Q: What does HSE06+D3(BJ) give for Mo3S7SnTe (P3m1) (+1% uniaxial strain along [1-100], other dimensions held)?
A: The density of states within about 0.4 eV of the Fermi energy is 0.057 states/eV per atom, the strain energy is 1.248 meV/atom and the uniaxial stress σ (positive in tension) is 2.153 GPa.

Q: What does DFT (PBEsol) give for SrHgSi (P63/mmc)?
A: The lowest Γ-point phonon frequency excluding acoustic modes (imaginary reported as negative) is 49.18 cm-1.

Task: estimate the DFT (PBEsol) result for AlZn3 (C2/m).
Answer: density of states within about 0.2 eV of the Fermi energy 0.283 states/eV per atom and average Fermi velocity 13.45 10⁵ m/s

Task: estimate the AM05 result for BaCu2P2 (I4/mmm) (remark: doubtful: it includes the strain energy of another functional's geometry).
Answer: formation energy per atom -0.56 eV/atom

Task: estimate the r2SCAN meta-GGA result for NaCuC2 (P4/mmm) (-1% uniaxial strain along [100]) (remark: without LO-TO splitting).
Answer: highest optical phonon frequency at Γ 2001 cm-1

Q: What does HSE06 hybrid DFT give for InIr2Y2 (Immm)?
A: The formation energy per atom is -0.88 eV/atom.

Q: What does r2SCAN meta-GGA give for BeCu2SiS4 (I-42m) (+3% biaxial strain in the (100) plane, other dimensions held)?
A: The theoretical smallest direct gap is 1.743 eV.

Task: estimate the r2SCAN+D3(BJ) result for AsF4 (P1) (at 1.5 GPa).
Answer: lowest Γ-point phonon frequency excluding acoustic modes (imaginary reported as negative) 58.17 cm-1

Task: estimate the DFT (PBEsol) result for MgScSe2 (P4/mmm).
Answer: ⟨ρλ⟩ (orientational average) 15.01 10⁻¹⁶ Ω m², product of resistivity and electron mean free path in the ab plane 14.35 10⁻¹⁶ Ω m², ρ0λ along c 16.55 10⁻¹⁶ Ω m², νH 0.267, polycrystalline longitudinal sound velocity 5.221 km/s and isotropic aggregate VS 2.942 km/s

Task: estimate the HSE06 hybrid DFT result for macedonite (O3PbTi) (+3.6% shear strain between [100] and [001]).
Answer: theoretical bandgap energy 3.00 eV

Q: What does PBEsol+DMFT give for Mn2P (P4/nmm) (on the lattice of Mn2As)?
A: The max. long-lived d moment (PM state) is 3.784 Bohr magnetons and the maximum short-time (τ = 0) d-shell moment is 3.893 Bohr magnetons.

Task: estimate the SOGGA result for ordered Cd0.4Zn0.6Te (I-4m2) (remark: doubtful).
Answer: ε∞ (isotropic average) 9.380 and static refractive index n(0) averaged over directions 3.063

Task: estimate the HSE06+D3(BJ) result for GeTe (Cmcm).
Answer: theoretical bandgap energy 0.00 eV
In the lab, GeTe (R3m) shows an optical gap of 0.8 eV (crystalline, approximate absorption edge, probably Burstein-shifted above the true gap).

Task: estimate the r2SCAN meta-GGA result for GaIn4PSb4 (R3m) (remark: without LO-TO splitting).
Answer: highest optical phonon frequency at Γ 301 cm-1

Q: What does r2SCAN+SOC give for Nb3MoAl2C2 (P3m1)?
A: The formation energy per atom is -0.52 eV/atom.

Q: What does DFT (PBEsol) give for rhombohedral Sb (R-3m) (-1.5% biaxial strain in the (10-10) plane)?
A: The mean atomic volume is 29.3 Å³ per atom.
Experiment gives unstrained Sb (R-3m) a volume of 30.21 Å³/atom (299 K, diffraction).

Q: What does r2SCAN meta-GGA give for GeMg2Te4 (I-42m)?
A: The mean atomic volume is 35.3 Å³ per atom.

Q: What does DFT (PBEsol) give for AsGaInS3Sc (Cm) (remark: doubtful)?
A: The static dielectric constant ε0 is 12.3.

Task: estimate the MACE-MPA-0 (machine-learned potential) result for Hg2Mg2Se3Te (R3m) (-1% biaxial strain in the (11-20) plane).
Answer: mean atomic volume 30.5 Å³ per atom

Q: What does DFT (PBEsol) give for ordered Sn0.25Si0.625Ge0.125 (Pm)?
A: The mean atomic volume is 23.7 Å³ per atom.

Task: estimate the GFN1-xTB (tight binding) result for ordered AlP0.8As0.2 (I-4m2) (-2.4% uniaxial strain along [100]).
Answer: mean atomic volume 21.2 Å³ per atom

Task: estimate the SCAN result for fcc Pd.
Answer: theoretical bandgap energy 0.00 eV
As measured, it has a band gap of 0 eV (a metal, no gap).

Q: What does r2SCAN meta-GGA give for CaGeRu2Si (I4mm)?
A: The crystallographic density Dx is 6.539 g cm⁻³, the mean nearest-neighbour (NN) spacing is 2.539 angstrom, the lattice constant a is 4.220 angstrom, the lattice parameter c is 9.783 angstrom and the ⟨dNN⟩ (Ru site, 4-fold coordination) is 2.393 angstrom.

Q: What does MACE-MPA-0 (machine-learned potential) give for Ba2P (I41/amd)?
A: The Voigt–Reuss–Hill shear modulus is 8.85 GPa, the E_Hill is 23.01 GPa, the C11 is 48.77 GPa, the C12 is 8.13 GPa, the C13 is 9.51 GPa and the C33 is 26.51 GPa.